First-principles data

Calculations on CdP2 (Pna21) with HSE06 hybrid DFT yield a theoretical max. energy gap near E$_{F}$ of 2.106 eV and a theoretical occupied-unoccupied gap of 2.106 eV. Measurements on CdP2 (P43212) find a band gap of 2.06 eV (single crystal, 300 K).
Calculations on the $\mathrm{Te_{Bi}}$ defect in As1 Bi1 Cs2 Sr2 (P4mm) (on 1 of 4 sublattice sites) with MS0 yield a theoretical max. energy gap near E$_{F}$ of 1.306 eV and a theoretical occupied-unoccupied gap of 0.000 eV.
With HSE06 hybrid DFT, we obtain for the neutral $\mathrm{Ge_{i}}$ defect in Ba2 Ge1 O2 Te2 (P2$_{1}$/m) (28-site supercell) a theoretical max. energy gap near E$_{F}$ of 0.665 eV and a theoretical occupied-unoccupied gap of 0.440 eV.
Calculations on Pt substituting for Au (site 2 of 2) in CsAuF4 (C2/m) (1 in 4) with DFT-LDA yield a theoretical max. energy gap near E$_{F}$ of 1.492 eV and a theoretical occupied-unoccupied gap of 0.000 eV.
With HSE06 hybrid DFT, we obtain for the $\mathrm{F_{O}}$ defect (site 2 of 3) in O7 Sb2 Sr2 (Imma) (on 1 of 28 sublattice sites) a theoretical max. energy gap near E$_{F}$ of 2.832 eV and a theoretical occupied-unoccupied gap of 0.000 eV. When undoped O7 Sb2 Sr2 (Imma) is measured, the band gap is 3.86 eV (powder, UV-vis diffuse reflectance).
Calculations on a neutral F vacancy in Pb2Ti4O9F2 (C2/m) (34-atom cell) with DFT (PBEsol) yield a theoretical max. energy gap near E$_{F}$ of 2.553 eV and a theoretical occupied-unoccupied gap of 0.000 eV. In experiments on undoped Pb2Ti4O9F2 (C2/m), the band gap is 3.0 eV (powder, UV-visible diffuse reflectance).
With DD-RSH-CAM, we obtain for the neutral $\mathrm{H_{i}}$ defect in Mg3 Mo1 O6 (R$\bar{3}$) (40-site supercell) (remark: doubtful) a theoretical max. energy gap near E$_{F}$ of 3.049 eV.
With DFT-LDA, we obtain for the $\mathrm{Sb_{Te}}$ defect (3-fold site) in Ge2 Se3 Sn2 Te1 (Pm) (on 1 of 4 sublattice sites) a theoretical max. energy gap near E$_{F}$ of 0.472 eV and a theoretical occupied-unoccupied gap of 0.000 eV.
With HSE06 hybrid DFT, we obtain for Al5 Cd1 Ga5 O16 (Cm) a theoretical max. energy gap near E$_{F}$ of 4.363 eV and a theoretical occupied-unoccupied gap of 4.363 eV.
Calculations on a neutral Se vacancy in Cs2SeCl6 (Fm-3m) (36-atom cell) with DD-r2SCANH yield a theoretical max. energy gap near E$_{F}$ of 3.638 eV and a theoretical occupied-unoccupied gap of 3.638 eV.
Calculations on In4GaP3Sb2 (F222) with r2SCAN meta-GGA yield a theoretical max. energy gap near E$_{F}$ of 0.247 eV and a theoretical occupied-unoccupied gap of 0.247 eV.
With HSE06 hybrid DFT, we obtain for F4 O1 U1 (R3m) a theoretical max. energy gap near E$_{F}$ of 4.768 eV and a theoretical occupied-unoccupied gap of 4.768 eV.
With ωB97X, we obtain for AgCdAlTe3 (Cm) a theoretical max. energy gap near E$_{F}$ of 5.675 eV and a theoretical occupied-unoccupied gap of 5.675 eV.
With HSE06 hybrid DFT, we obtain for Lu substituting for Ti in half-Heusler TiPtGe (F-43m) (1 in 8) a theoretical max. energy gap near E$_{F}$ of 1.349 eV and a theoretical occupied-unoccupied gap of 0.000 eV.
With GW (G0W0 from r2SCAN), we obtain for O8 P2 Sn1 Sr1 (P$\bar{3}$) a theoretical max. energy gap near E$_{F}$ of 7.000 eV and a theoretical occupied-unoccupied gap of 7.000 eV. In the lab, O8 P2 Sn1 Sr1 (phase not stated) shows an optical gap of 3.76 eV (UV absorption edge, UV-Vis absorption).
Calculations on the $\mathrm{Sn_{Si}}$ defect in In2 O6 Si1 Zn1 (R$\bar{3}$) (on 1 of 4 sublattice sites) with HLE17 yield a theoretical max. energy gap near E$_{F}$ of 2.220 eV and a theoretical occupied-unoccupied gap of 2.220 eV.
With optB88-vdW+U, we obtain for chalcopyrite ZnGeP$_{2}$ a theoretical max. energy gap near E$_{F}$ of 1.265 eV and a theoretical occupied-unoccupied gap of 1.265 eV. As measured, it has a band gap of 2.2 eV (chalcopyrite, 298 K).
Calculations on F6 Sr1 V1 Zn1 (P312) with HSE06 hybrid DFT yield a theoretical max. energy gap near E$_{F}$ of 2.850 eV, a theoretical occupied-unoccupied gap of 2.850 eV and a largest single-site spin moment (m$_{max}$) of 2.445 μB.
Calculations on a neutral Te-on-Pb antisite (site 2 of 3) in Pb3CdSn3Te7 (P1) (28-atom cell) with B1WC yield a theoretical max. energy gap near E$_{F}$ of 0.694 eV and a theoretical occupied-unoccupied gap of 0.694 eV.
With DFT-LDA, we obtain for N substituting for O (2-fold site) in CaP2O4H4 (C2/c) (1 in 16) a theoretical max. energy gap near E$_{F}$ of 3.961 eV and a theoretical occupied-unoccupied gap of 0.551 eV.
Calculations on the $\mathrm{P_{As}}$ defect in Al1 As1 Ga1 Sb1 (P$\bar{4}$m2) (on 1 of 8 sublattice sites) with HSE06 hybrid DFT yield a theoretical max. energy gap near E$_{F}$ of 1.188 eV and a theoretical occupied-unoccupied gap of 1.188 eV.
Calculations on tetragonal Cu$_{2}$CdGeSe$_{4}$ with HISS (remark: doubtful) yield a theoretical max. energy gap near E$_{F}$ of 1.467 eV. In experiments on Cu2CdGeSe4 (I-42m), the band gap is 1.29 eV (α, stannite type).
With HSE06 hybrid DFT, we obtain for the $\mathrm{P_{O}}$ defect (site 4 of 8) in Hf3 O8 Ti1 (Pm) (on 1 of 32 sublattice sites) a theoretical max. energy gap near E$_{F}$ of 1.234 eV, a theoretical occupied-unoccupied gap of 1.234 eV, a total spin magnetic moment of the cell of 1 μB and a largest single-site spin moment (m$_{max}$) of 0.359 μB.
With HSE06 hybrid DFT, we obtain for rutile GeO2 (P42/mnm) a theoretical max. energy gap near E$_{F}$ of 3.738 eV and a theoretical occupied-unoccupied gap of 3.738 eV. In experiments on it, the band gap is 4.68 eV (rutile, 10 K, optical absorption).
Calculations on Br substituting for O (next to 2 Al and 1 V) in AlVO4 (Pnc2) (1 in 16) with DD-RSH-CAM yield a theoretical max. energy gap near E$_{F}$ of 3.408 eV, a theoretical occupied-unoccupied gap of 3.408 eV and a total spin magnetic moment of the cell of 1 μB.
Calculations on the neutral $\mathrm{V_{Hf}}$ defect (next to 3 S and 3 Se) in Hf2 S1 Se5 Ti1 (P3m1) (36-site supercell) with HSE06+D3(BJ) (remark: doubtful: the cells may differ in a second way, such as a distortion that only some of them made, so their differences needn't come from the stated change) yield a theoretical max. energy gap near E$_{F}$ of 0.682 eV and a theoretical occupied-unoccupied gap of 0.682 eV.
Calculations on the $\mathrm{Ru_{Fe}}$ defect in C4 Fe1 K2 O4 (Fddd) (on 1 of 4 sublattice sites) with HSE06 hybrid DFT yield a theoretical max. energy gap near E$_{F}$ of 4.042 eV and a theoretical occupied-unoccupied gap of 4.042 eV.
Calculations on the $\mathrm{Sn_{C}}$ defect in C1 Ge3 Si4 (Pmm2) (on 1 of 4 sublattice sites) with PBE0-1/3 yield a theoretical max. energy gap near E$_{F}$ of 1.548 eV and a theoretical occupied-unoccupied gap of 1.548 eV.
Calculations on chalcopyrite CuGaTe$_{2}$ (I$\bar{4}$2d) with HSE06 hybrid DFT yield a theoretical max. energy gap near E$_{F}$ of 1.362 eV and a theoretical occupied-unoccupied gap of 1.362 eV. When it is measured, the band gap is 1.23 eV (chalcopyrite).
With PBE0, we obtain for the $\mathrm{Mn_{W}}$ defect in Ca1 O4 W1 (C2/c) (on 1 of 4 sublattice sites) (remark: doubtful) a theoretical max. energy gap near E$_{F}$ of 2.964 eV.
With SCAN0, we obtain for Cu2 Ge1 Te4 Zn1 (I$\bar{4}$2m) (remark: doubtful) a theoretical max. energy gap near E$_{F}$ of 1.082 eV and a theoretical occupied-unoccupied gap of 1.082 eV.
With HSE06 hybrid DFT, we obtain for As4 Ba3 P2 Sr3 (P$\bar{6}$2m) a theoretical max. energy gap near E$_{F}$ of 0.971 eV and a theoretical occupied-unoccupied gap of 0.971 eV.